Compound  Space group  Case  observed  Method  Remark  Result
cubic Ba4Sn3PbO12  Im-3m  -  -  GGA-PBE  -  formation energy per atom -2.04 eV/atom
CrTaO4  Cmmm  -  CrTaO4 (alloy, P42/mnm): bulk modulus 181 GPa  GGA-PBE  -  bulk elastic modulus 213 GPa
Na5LiS6  Amm2  +1.6% biaxial strain in the (010) plane  -  GGA-PBEsol  -  unit cell dimension a 5.280 Å; b 12.82 Å; cell length c 7.624 Å; ρ 2.023 g/cm^3; ⟨dNN⟩ 2.492 Å; shortest bond length from S to its first coordination sphere 2.127 Å
orthorhombic Zn5S3SeTe  Imm2  -1% biaxial strain in the (001) plane  -  GGA-PBEsol  -  volume per atom 21.3 Å3/atom
HfZn2  Fd-3m  on the lattice of HfCo2  unstrained HfZn2 (cubic Laves phase, MgCu2 type, Fd-3m): Debye temperature 289 K (polycrystal, calorimetric, at 0 K, zero field)  PET-OMat-S (machine-learned potential)  -  longitudinal sound velocity vl (polycrystalline) 5.726 km s⁻¹; transverse wave speed cT in a polycrystalline solid 3.032 km s⁻¹; Debye temperature from elastic constants 424.2 K
hexagonal InAlN2  P-6m2  -  -  r²SCAN  -  unit cell dimension a 3.557 Å; cell length c 4.604 Å; ρ 5.590 g/cm^3; ⟨dNN⟩ 2.054 Å
NiCuAl3  P3m1  -  -  PET-OMat-S (machine-learned potential)  -  bulk elastic modulus 120 GPa
hexagonal TaWS4  P-6m2  -  -  rev-vdW-DF2  -  formation energy per atom -1.13 eV/atom
TiO2(B)  C2/m  -  TiO2 (P42/mnm): volume 10.41 Å³/atom (diffraction)  GGA-PBE  -  volume per atom 12.2 Å3/atom
BaFe2P2I2  Immm  spins ferromagnetic  -  GGA-PBE  -  total magnetic moment per atom 0.34 μB/atom
beta-Zn2V2O7  C2/m  +1% biaxial strain in the (010) plane  -  GGA-PBEsol  -  conduction-band effective mass 1.33 m_0
rhombohedral Pb2Cd2SnTe5  R3m  -  -  GGA-PBEsol  -  volume per atom 30.2 Å3/atom
monoclinic VMoGe4  P21/m  -  -  GGA-PBE  -  average DOS within approximately ±0.4 eV of the Fermi level 0.461 states/eV per atom
tetragonal K2TaNbO6  P4/mmm  +2% biaxial strain in the (001) plane  -  PET-OMat-S (machine-learned potential)  -  volume per atom 13.6 Å3/atom
W2Ta2S5Se3  P3m1  -  -  PBE+D3(BJ)  -  formation energy per atom -0.92 eV/atom
alpha-gallium sesquioxide  -  -  Ga2O3 (alpha (corundum, rhombohedral), R-3c): electron mass 0.316 m_e (film, along c, infrared ellipsometry)  GGA-PBE  -  conduction-band effective mass 0.21 m_0
monoclinic HfZr2Nb2N5  Cm  -  -  PET-MAD-S 1.6 (machine-learned potential)  -  lowest ω_opt(Γ) (< 0 if imaginary) 113.8 cm^-1
PbSi5C6  P31m  -  -  PET-OMat-S (machine-learned potential)  without LO-TO splitting  ω_max(Γ) 865 cm^-1
PbHfNP  -  sheet, +3% biaxial strain in its plane  -  GGA-PBEsol  -  computed energy band gap 0.00 eV
monoclinic HfTi2Nb3N6  C2/m  -  -  GGA-PBEsol  -  average DOS within approximately ±0.4 eV of the Fermi level 0.420 states/eV per atom; modulus of rigidity (Hill average) 164.3 GPa; VRH Young's modulus 418.1 GPa
trigonal LaBiLu2O6  P3m1  at 2.5 GPa  -  GGA-PBE  -  volume per atom 14.2 Å3/atom
ZrPdSi2  Pmn21  -  -  GGA-PBEsol  -  volume per atom 15.4 Å3/atom
orthorhombic Nb2WMoSe8  Pmm2  -1.5% uniaxial strain along [001]  -  PBE+D3(BJ)  doubtful: the average over energy may be far from the value at the Fermi level itself, and can even change the other way  average DOS within approximately ±0.4 eV of the Fermi level 0.479 states/eV per atom
SiP  -  sheet, -1% biaxial strain in its plane  -  PET-OMat-S (machine-learned potential)  -  strain energy Es 2.045 meV/atom; average in-plane stress (tensile positive) -1.106 N/m
monoclinic TaVO5  Pm  on the lattice of TaNbO5  -  HSE06+D3(BJ)  -  computed lowest direct band-gap energy E_dir 1.836 eV
rhombohedral Li2NbBiO6  R3  +2.4% biaxial strain in the (0001) plane  -  GGA-PBEsol  -  unit cell dimension a 5.468 Å; cell length c 28.84 Å; ρ 5.492 g/cm^3; ⟨dNN⟩ 1.980 Å; shortest bond length from Nb to its first coordination sphere 1.851 Å; longest Nb–neighbour distance in the first coordination sphere 1.882 Å
MoSeTe  -  sheet, +1.5% biaxial strain in its plane  -  rSCAN  doubtful  VBM depth below vacuum 5.22 eV
ThAl  Cmcm  -  -  GGA-PBEsol  -  average DOS within approximately ±0.2 eV of the Fermi level 1.010 states/eV per atom; average vF 3.500 10⁵ m/s; modulus of rigidity (Hill average) 33.98 GPa; VRH Young's modulus 88.49 GPa; ν_VRH 0.302; longitudinal sound velocity vl (polycrystalline) 3.795 km s⁻¹
orthorhombic VTaO4  Pnc2  -  -  PET-OMat-S (machine-learned potential)  -  lowest ω_opt(Γ) (< 0 if imaginary) 123.3 cm^-1
L12 trinickel silicide  -  -  -  SevenNet-l3i5 (machine-learned potential)  -  lowest ω_opt(Γ) (< 0 if imaginary) 160.8 cm^-1
AlAs  Pa-3  -  -  PET-OMat-S (machine-learned potential)  -  lowest ω_opt(Γ) (< 0 if imaginary) 82.17 cm^-1
hexagonal tungsten(IV) sulfide (WS2)  P63/mmc  -1.5% biaxial strain in the (0001) plane  -  PBE+D3(BJ)  -  low-frequency dielectric constant 11.6